vdW-DF2 run on CeS (space group Fm-3m) finished: local spin moment on Ce = 1.07 μ_B [experimental value: ordered moment 0.57 μB (for Ce)]
r2SCAN+D3 run on CeCu2Si2 (space group I4/mmm, no. 139) finished: local spin moment on Ce = 0.77 μ_B [experimental value: ordered moment 0.1 μB (ThCr2Si2 type, for Ce, A-type, slight Si excess, spin-density wave, approximate)]
BLYP run on CeRu4Sb12 (space group Im-3, no. 204) finished: local spin moment on Ce = 0.82 μ_B
r2SCAN+D3 run on A-type Ce2O3 finished: local spin moment on Ce = 0.90 μ_B
PBE0 run on CeCo3B2 (space group P6/mmm, no. 191) finished: local spin moment on Ce = 1.04 μ_B, local spin moment on Co = 1.44 μ_B
revPBE run on tetragonal CeC2 (space group I4/mmm) finished: local spin moment on Ce = 0.00 μ_B [experimental value: ordered moment 1.74 μB (for Ce, 5 K, neutron powder diffraction)]
MS2 run on zircon-type CeVO4 finished: local spin moment on Ce = 0.88 μ_B
PBE+D3 run on CeCoIn5 (space group P4/mmm, no. 123) finished: local spin moment on Ce = 0.68 μ_B, local spin moment on Co = 0.01 μ_B
SCAN run on CePO4 (space group P2_1/c, no. 14) finished: local spin moment on Ce = 0.95 μ_B
MS2 run on CeB6 (space group Pm-3m, no. 221) finished: local spin moment on Ce = 0.99 μ_B [experimental value: ordered moment 0.7 μB (CaB6 type, for Ce, 1.3 K)]
PBE run on CsCeCdSe3 (space group Cmcm, no. 63) finished: local spin moment on Ce = 0.99 μ_B
optB86b-vdW run on filled skutterudite CeFe4P12 finished: local spin moment on Ce = 0.00 μ_B
B3LYP run on CeNi2Al3 (space group P6/mmm) finished: local spin moment on Ce = 0.98 μ_B
PBE run on CeMoO4Cl (space group Pc, no. 7) finished: local spin moment on Ce = 0.81 μ_B, local spin moment on Mo = 0.07 μ_B
r2SCAN+D3 run on Ce3Pd3Bi4 (space group I-43d, no. 220) finished: local spin moment on Ce = 0.89 μ_B
revPBE run on Ce15B8N25 (space group R-3c) finished: local spin moment on Ce = 0.42 μ_B
r²SCAN run on CeB4 (space group P4/mbm, no. 127) finished: local spin moment on Ce = 0.22 μ_B
MS2 run on CeRhIn5 (space group P4/mmm) finished: local spin moment on Ce = 0.95 μ_B [experimental value: ordered moment 0.8 μB (for Ce, incommensurate helix, moments in a-b plane)]
rVV10 run on CeRhAs (space group Pnma) finished: local spin moment on Ce = 0.00 μ_B
HSE06 run on rocksalt CeN finished: local spin moment on Ce = 0.92 μ_B
revPBE+D3 run on hexagonal Ce3Al finished: local spin moment on Ce = 0.00 μ_B
r2SCAN+rVV10 run on CeRu2Si2 (space group I4/mmm, no. 139) finished: local spin moment on Ce = 0.81 μ_B
r2SCAN+D4 run on Ce7Ni3 (space group P6_3mc, no. 186) finished: local spin moment on Ce = 0.86 μ_B
AM05 run on CePt (space group Cmcm) finished: local spin moment on Ce = 0.36 μ_B
HSE06+D3 run on cubic Laves phase CePt2 finished: local spin moment on Ce = 1.00 μ_B
revPBE+D3 run on CeWO4Cl (space group Pc, no. 7) (remark: D3 may have made this false) finished: local spin moment on Ce = 0.88 μ_B
RPBE run on CeIr2 (space group Fd-3m) finished: local spin moment on Ce = 0.00 μ_B
PBE run on C15 CeAl2 finished: local spin moment on Ce = 0.74 μ_B [experimental value: ordered moment 0.8 μB (for Ce, approximate amplitude of sinusoidally modulated moment (spin density wave))]
r2SCAN+D4 run on filled skutterudite CeOs4P12 finished: local spin moment on Ce = 0.54 μ_B
BLYP run on CeIn3 (space group Pm-3m, no. 221) finished: local spin moment on Ce = 0.97 μ_B [experimental value: ordered moment 0.5 μB (cubic AuCu3 type, for Ce, neutron diffraction)]
r²SCAN run on CeRu4P12 (space group Im-3) finished: local spin moment on Ce = 0.69 μ_B
rVV10 run on CeSi (space group Pnma) finished: local spin moment on Ce = 0.72 μ_B